trigonal Nb3 O9 Pb2 Sn1 (No. 164), biaxially strained by -0.8% in the (0001) plane by r2SCAN → atomic volume 13 Å3/atom
orthorhombic Co1 Fe1 Ni1 Pt1 (No. 47), uniaxial strain ∥ [010]: +1.5% by EAM (force field) → atomic volume 12 Å3/atom
cubic Co2 Si1 (No. 225) by RPBE → atomic volume 13 Å3/atom; vs experiment: Co2 Si1 (Pnma): volume 10.89 Å³/atom (diffraction)
monoclinic Cd3 S3 Se1 Zn1 (No. 6) by Stillinger-Weber (force field) → atomic volume 24 Å3/atom
tetragonal Cd1 Na4 Tl3 (No. 115), biaxially strained by -2% in the (100) plane by PBE → atomic volume 27 Å3/atom
monoclinic Cd2 Mg1 O6 Zn3 (No. 8), biaxially strained by +1% in the (100) plane by SevenNet-l3i5 (machine-learned potential) → atomic volume 14 Å3/atom
tetragonal Cd1 P4 S1 Ti4 (No. 139), under an applied pressure of 16 GPa by PBEsol → atomic volume 16 Å3/atom
cubic Ta7 W1 (No. 229), biaxially strained by +3% in the (001) plane by EAM (force field) → atomic volume 18 Å3/atom